Simulation summary

rMGGAC gives SrH₂CaO₂BrCl (Cm) a calculated electronic band gap of 5.88 eV.
Measurements on ZrO2 (tetragonal, P42/nmc) find a smallest direct gap of 5.87 eV (film, nanostructure, 5 nm layers in Al2O3 nanolaminate, Al2O3 absorption subtracted, optical transmission and reflection). PBEsol predicts that t-ZrO₂ (+2% biaxial strain in the (100) plane, other dimensions held) has a calculated minimum direct band gap of 4.027 eV.
r2SCAN+SOC gives Ta₃W₂Mo (Cmmm) a volume per atom of 16.8 Å³ per atom.
MS2 predicts that YScIn₂N₄ (P4mm) (remark: doubtful: it includes the strain energy of another functional's geometry) has a formation energy of -0.84 eV per atom.
r2SCAN predicts that Ir₄Ni (Immm) has a lowest zone-centre optic mode frequency (negative when imaginary) of 105.9 1/cm.
ωB97X gives Ge₂O₃ (P2₁/c) a calculated electronic band gap of 7.99 eV.
As measured, TaS2 (P63/mmc) has a highest zone-centre phonon of 404 cm⁻¹ (2H, single crystal, 300 K, Raman spectroscopy). rev-vdW-DF2 predicts that 2H-TaS₂ (P6₃/mmc) (remark: without LO-TO splitting) has an ω_max(Γ) of 395 1/cm.
PBEsol predicts that CsVOBrCl₃ (P1) has a volume per atom of 28.1 Å³ per atom.
MACE-MPA-0+D3(BJ) (machine-learned potential) gives Lu₂ScBiO₆ (R3) a volume per atom of 13.7 Å³ per atom.
r2SCAN predicts that VNbMo₆ (Amm2) has an average DOS within approximately ±0.2 eV of the Fermi level of 0.501 states/eV per atom.
PBEsol predicts that SrRhSi₃ (I4mm) has a lowest zone-centre optic mode frequency (negative when imaginary) of 142.3 1/cm, a phonon-limited basal-plane resistivity at 300 K of 27.87 μΩ-cm, a phonon-limited resistivity along the c axis at 300 K of 23.04 μΩ-cm, an electron-phonon coupling parameter of 0.482 and an average distance an electron travels between collisions at 300 K of 7.083 nm.
In experiments on CuBC4N4 (P-43m), a = 5.431 Å (X-ray diffraction) and the density is 1.94 g/cm³ (experimental density, not X-ray). r2SCAN gives CuBC₄N₄ (P4̄3m) a lattice parameter a of 5.386 angstrom, a crystal density of 1.897 g/cm^3, a mean nearest-neighbour distance of 1.273 angstrom, a smallest first-neighbour distance of carbon of 1.152 angstrom and a longest C–X distance (X = first-shell neighbor) of 1.152 angstrom.
rVV10 gives TiZrTaS₆ (P3m1) an average DOS within approximately ±0.2 eV of the Fermi level of 0.369 states/eV per atom, a Hill shear modulus of 27.45 GPa, a modulus of elasticity (Hill average) of 67.90 GPa, a single-crystal elastic constant C11 of 138.4 GPa, a single-crystal elastic constant C12 of 31.67 GPa and a single-crystal elastic constant C13 of 12.42 GPa.
PBEsol predicts that Al₄PAsSb₂ (I4̄2m) has an effective mass of electrons of 0.17 m_0.
r2SCAN predicts that MgTi₂Pt₂ (Immm) (on the lattice of MgSc2Pt2) has a mean nearest-neighbour distance of 2.716 angstrom and a ⟨d⟩ from the Ti site to its 11 NNs of 3.001 angstrom.
MACE-MPA-0 (machine-learned potential) gives CsRbPb2Br6 (Pmn21) a Hill shear modulus of 5.22 GPa, a modulus of elasticity (Hill average) of 13.61 GPa, a highest zone-center phonon frequency of the computed cell of 158.2 1/cm, an energy relative to the composition-weighted average of CsPbBr₃ and RbPbBr₃ in their Pnma forms of 0.608 meV per atom, a Poisson's ratio (Voigt–Reuss–Hill average) of 0.303 and a longitudinal sound velocity vl (polycrystalline) of 1.992 km s⁻¹.